r2SCAN gives Pd₄La₂MgLi₃ (C222, no. 21) a density of states within about 0.4 eV of the Fermi energy of 0.401 states/eV per atom and a maximum zone-centre phonon frequency ω_max of the modelled cell of 401.9 cm-1.
SOGGA predicts that LaAu4In (F-43m) has a vL (polycrystal) of 3.379 km s⁻¹, an aggregate shear-wave velocity VS of 1.425 km s⁻¹ and a θD^el of 176.1 K.
PBEsol predicts that Al₂GaB₂N₅ (R3m, no. 160) has an electron effective mass m* of 0.42 m_e.
r²SCAN+D3(BJ) gives VSeBr (P2₁/m, no. 11) (at 6 GPa) a largest local magnetic moment (spin contribution) of 1.919 Bohr magnetons.
r2SCAN predicts that In4NAs3 (R3m) (-2.4% biaxial strain in the (0001) plane) has a lowest optical phonon frequency at Γ (imaginary shown as negative) of 33.29 cm-1.
PBEsol gives CoNbSi (F4̄3m, no. 216) (+4.5% uniaxial strain along [111]) (remark: without LO-TO splitting) a top zone-centre optical mode of 338 cm-1.
r2SCAN predicts that Mo₃Ru₄Nb₂ (P3̄m1, no. 164) has an average volume per atom of 15.4 Å3/atom.
rev-vdW-DF2 predicts that Zr₂Hf (P6/mmm, no. 191) has a density of states within about 0.2 eV of the Fermi energy of 0.777 states/eV per atom and an average Fermi velocity of 3.772 10⁵ m/s.
PBEsol predicts that ordered Ge₀.₇₅Si₀.₂₅ (P4̄m2, no. 115) has an average volume per atom of 22.0 Å3/atom.
r2SCAN gives AgCdAlSe3 (Cm) a mass per unit volume of 5.144 g/cm^3, an average nearest-neighbor distance ⟨dNN⟩ of 2.466 Å, a cell parameter a of 13.90 Å, a b-axis lattice constant of 4.094 Å, a unit cell dimension c of 6.108 Å and a conventional unit-cell parameter β of 116.0 degrees.
B1WC gives HfNH (F4̄3m, no. 216) (remark: without LO-TO splitting) a top zone-centre optical mode of 1218 cm-1.
HSE06 gives Ba4SiGe3O12 (P1) an average volume per atom of 17.0 Å3/atom.
PBEsol gives KRbP₂F₈ (C2, no. 5) (on the lattice of RbKAs2F8) a lowest optical phonon frequency at Γ (imaginary shown as negative) of 30.79 cm-1, an average ε∞ of 2.078 and a long-wavelength index of refraction (isotropic average) of 1.442.
SCAN predicts that YScS2 (Cm) has a density of states within about 0.4 eV of the Fermi energy of 0.319 states/eV per atom.
When unstrained CdS (P63mc) is measured, the band gap is 2.4 eV (bulk). B3PW91 predicts that wurtzite CdS (P63mc) (-2% uniaxial strain along [0001]) has a computed direct band gap of 2.542 eV.
mBEEF gives NiCu (Pmma) a density of states within about 0.2 eV of the Fermi energy of 0.935 states/eV per atom and an average Fermi velocity of 2.786 10⁵ m/s.
PBEsol+D3 gives GaCsRbF₅ (Pmmm, no. 47) a formation enthalpy of -2.86 eV per atom.
PET-OMAD-S (machine-learned potential) predicts that LiNaS (P4/nmm, no. 129) has an average volume per atom of 17.2 Å3/atom.
r²SCAN+SOC gives TaPtAl (F-43m) an average volume per atom of 18.3 Å3/atom.
In the lab, CsSbS2 (P21/c) shows a volume of 32.64 Å³/atom (diffraction). MACE-MPA-0 (machine-learned potential) gives CsSbS₂ (R3m, no. 160) an average volume per atom of 30.3 Å3/atom.
LDA gives Zn₂Cs₂AsP (C2/m, no. 12) a computed energy gap of 0.33 eV.
r2SCAN gives Mg₂SrH₆ (P3̄1m, no. 162) a formation enthalpy of -0.39 eV per atom.
BEEF-vdW gives Bi₃SnHf₂ (P4̄m2, no. 115) a computed energy gap of 0.00 eV.
PBEsol predicts that RuSn2 (I4/mcm) has a density of states within about 0.2 eV of the Fermi energy of 0.656 states/eV per atom.